{"formula": "WReCo2P2", "sg": "Pmn2_1", "xc": "LDA", "remark": "doubtful: it includes the strain energy of another functional's geometry", "heat of formation [eV/atom]": -0.52}
{"formula": "cotunnite-type BaI2", "xc": "PBE+D3(BJ)", "cell parameter a [Å]": 8.821, "cell length b [Å]": 5.277, "c [Å]": 10.65, "crystal density [g/cc]": 5.239, "⟨dNN⟩ [Å]": 3.495, "min. NN distance for Ba [Å]": 3.434, "expt.": "a = 8.922, b = 5.304, c = 10.695 Å (quoted from Brackett et al., on the paper's own axes), density = 5.15 g/cm³ (C23)"}
{"formula": "Ca2TiSnO6", "sg": "Fm-3m", "xc": "PBEsol", "remark": "without LO-TO splitting", "maximum zone-center phonon frequency (no LO-TO splitting) [cm-1]": 870}
{"formula": "Li5PS4Cl2", "sg": "Amm2", "xc": "PBEsol", "frequency of the lowest Γ-point optical mode (negative values denote imaginary frequencies) [cm-1]": 70.82, "average ε∞": 4.020, "directionally averaged long-wavelength refractive index": 2.005}
{"formula": "HfO2", "sg": "P42/nmc", "xc": "HSE06@PBE", "calculated minimum direct band gap [eV]": 6.571, "expt.": "HfO2 (phase not stated): smallest direct gap = 5.9 eV"}
{"formula": "Na3LiCl3I", "sg": "R3m", "case": "+1% biaxial strain in the (0001) plane", "xc": "LDA", "energy relative to the unstrained structure [meV/atom]": 0.659, "mean in-plane stress (negative in compression) [GPa]": 0.473}
{"formula": "VNbSi2", "sg": "Pmmm", "xc": "PBEsol", "heat of formation [eV/atom]": -0.37}
{"formula": "W3MoRu2", "sg": "Amm2", "case": "under 16 GPa pressure", "xc": "PBEsol", "cell parameter a [Å]": 3.806, "cell length b [Å]": 3.817, "c [Å]": 11.81, "crystal density [g/cc]": 16.44, "⟨dNN⟩ [Å]": 2.654, "minimum distance from Ru to its nearest neighbors [Å]": 2.656}